{"formula": "L21 MnCo₂Sn", "xc": "LDA", "volume [Å³/atom]": 12.4, "measured": "volume = 13.57 Å³/atom (diffraction)"}
{"formula": "dicesium pentasulfide (Cs₂S₅)", "sg": "C2/m", "xc": "r2SCAN", "formation energy [eV/atom]": -0.66}
{"formula": "Hg2Be2S3Te", "sg": "Cm", "xc": "r2SCAN", "onset of strong absorption (10 per μm) [eV]": 2.550, "reflectance at 589 nm [%]": 26.29, "refractive index at 589 nm": 3.080, "extinction coefficient at 589 nm": 0.260, "refractive index at 193 nm": 2.332, "extinction coefficient at 193 nm": 1.852}
{"formula": "platinum monosulfide (PtS)", "sg": "P4₂/m", "case": "biaxially strained by +1% in the (100) plane", "xc": "CAM-B3LYP", "calculated band gap [eV]": 4.01, "measured": "unstrained PtS (tetragonal, B17, P42/mmc): optical gap = 0.8 eV (polycrystal)"}
{"formula": "MgVI4", "sg": "P2/m", "xc": "r2SCAN+D3(BJ)+SOC", "largest spin moment on one atom [μB]": 2.666, "largest orbital moment on one atom, in size [μB]": 0.014}
{"formula": "Ba₂ZnSeO₆", "sg": "Fm3̄m", "xc": "PBEsol", "remark": "without LO-TO splitting", "highest zone-center phonon [cm-1]": 615}
{"formula": "KFeO₃", "sg": "R3̄", "xc": "HSE12", "calculated band gap [eV]": 2.58}
{"formula": "C₆H₁₂O₆Re₂S₂", "sg": "P1̄", "case": "under an applied pressure of 4 GPa", "xc": "HSE06", "calculated smallest direct gap [eV]": 3.097, "hole mass (harmonic mean over directions) [m_e]": 3.046}
{"formula": "ordered Mg₀.₅Zn₀.₅Te", "sg": "Pmn2₁", "case": "uniaxial [100] strain of +2%", "xc": "HSE06", "volume [Å³/atom]": 31.5}
{"formula": "SmLa2O4Cl", "sg": "P4/mmm", "xc": "PBEsol+U", "largest spin moment on one atom [μB]": 4.922}
{"formula": "SmSeF", "sg": "R3̄m", "xc": "r2SCAN", "remark": "doubtful: it includes the strain energy of another functional's geometry", "formation energy [eV/atom]": -2.83}
{"formula": "NbRh₈", "sg": "I4/mmm", "xc": "vdW-DF2", "density of states within about 0.2 eV of the Fermi level [states/eV per atom]": 1.129}